Calculated properties

Mg3PSb (space group #32)
functional: HSE06+D3
computed band gap: 1.7 eV

Al2O6Te (space group #162)
functional: HSE06
computed band gap: 3.8 eV

La2CoAs4 (space group Pm)
functional: r²SCAN
computed band gap: 0.0 eV

GeTa4 (space group #166)
functional: r²SCAN
computed band gap: 0.0 eV

CsRb5Te3 (space group #62)
functional: HSEsol
computed band gap: 2.4 eV

GaNbO4 (space group #12)
functional: r²SCAN
computed band gap: 4.0 eV

AuBGe2O6 (space group #1), spin-unpolarized
functional: r²SCAN
computed band gap: 0.9 eV

Os2Sb (space group #11), spin-unpolarized
functional: r²SCAN
computed band gap: 0.0 eV

Cr2GeO5 (space group #63)
functional: r2SCAN+U
computed band gap: 2.2 eV

S4Se6W3 (space group #5)
functional: HSE06
computed band gap: 2.0 eV

V2TcO7 (space group Pa-3)
functional: HSE06
computed band gap: 1.9 eV

BeLiP2Sc (space group #156)
functional: HSE06
computed band gap: 0.6 eV

BaFe4O7 (space group P63/m)
functional: r2SCAN+U
computed band gap: 2.3 eV

OSn (space group #14)
functional: HSE06
computed band gap: 1.7 eV
observed: OSn (P4/nmm): band gap = 0.7 eV

As2SnSr (space group #122)
functional: r2SCAN+rVV10
computed band gap: 0.7 eV

MnO (space group C2/c)
functional: HSE06
computed band gap: 1.8 eV
observed: MnO (Fm-3m): band gap = 3.7 eV

MoN4Sc2 (space group #63)
functional: r²SCAN
computed band gap: 0.0 eV

βII-Li3O4V
functional: r²SCAN
computed band gap: 4.4 eV
observed: optical gap = 3.87 eV (single crystal, UV-visible transmission edge)

SnNbO3F (space group Pna21)
functional: HSE06
computed band gap: 4.0 eV

CoFeLi4S4 (space group #6)
functional: r²SCAN
computed band gap: 0.5 eV

CCaO3 (space group #63)
functional: an optimally tuned hybrid
computed band gap: 8.2 eV

F2Mo5O14 (space group #8)
functional: r2SCAN+rVV10
computed band gap: 2.4 eV

Bi2FeTe5Zn (space group #2)
functional: r2SCAN+rVV10
remark: without spin-orbit coupling
computed band gap: 0.6 eV

CoRuTe6W (space group #62)
functional: r2SCAN+rVV10
computed band gap: 0.0 eV